First-principles data

Task: estimate the MACE-MPA-0 (machine-learned potential) result for Ca2SrPBi (No. 123).
Answer: atomic volume 32 Å³ per atom

Task: estimate the PBEsol result for Na2PtO2 (Immm) (+0.5% uniaxial strain along [001]).
Answer: atomic volume 14 Å³ per atom
In experiments on unstrained Na2PtO2 (Immm), the volume is 13.71 Å³/atom (diffraction).

Q: What does PET-MAD-S 1.6 (machine-learned potential) give for ordered Zr0.5Ti0.5Si0.5Ge0.5 (No. 25)?
A: The atomic volume is 17 Å³ per atom.

Q: What does rigid-ion Morse (force field) give for ordered Ge0.5Si0.5O2 (No. 4) (uniaxial strain ε = -1.5% along [100])?
A: The atomic volume is 18 Å³ per atom.

Q: What does r2SCAN give for CdBeSSe (Pmm2)?
A: The atomic volume is 21 Å³ per atom.

Task: estimate the LDA result for Se3Cl2 (No. 14) (uniaxial strain ε = -2.4% along [100]).
Answer: atomic volume 23 Å³ per atom

Q: What does PBE+U give for K2FeSi2O6 (No. 20)?
A: The atomic volume is 16 Å³ per atom.

Task: estimate the rev-vdW-DF2 result for SiC (No. 187).
Answer: atomic volume 9 Å³ per atom
When SiC (R3m) is measured, the volume is 10.34 Å³/atom (diffraction).